Computed values

| Compound | Symmetry | System | Method | Remark | Result | experiment |
|---|---|---|---|---|---|---|
| PVO<sub>4</sub> | Cmmm, #65 | - | DFT (r2SCAN) | not the ground state | density of states within about 0.2 eV of the Fermi energy 0.180 states/eV per atom; spin polarization around the Fermi energy 84.66 %; maximum atom-resolved spin moment 1.466 μ_B | PVO4 (Cmcm): ordered moment = 0.8 μB (for V, 2 K, neutron powder diffraction) |
| GaAlBN<sub>3</sub> | P3m1, #156 | at a pressure of 4.5 GPa | PET-MAD-S 1.6 (machine-learned potential) | - | volume 9 Å^3/atom | - |
| intermetallic Cu<sub>2</sub>Co<sub>3</sub> | P-3m1, #164 | - | SevenNet-0 (machine-learned potential) | - | elastic stiffness c11 163.2 GPa; elastic stiffness c12 201.4 GPa; elastic stiffness c13 93.49 GPa; elastic stiffness c33 321.1 GPa; elastic stiffness c44 -15.02 GPa | - |
| ordered Zr<sub>0.5</sub>Hf<sub>0.5</sub>N | P-6m2, #187 | - | revPBE | doubtful: it includes the strain energy of another functional's geometry | enthalpy of formation -1.7 eV per atom | - |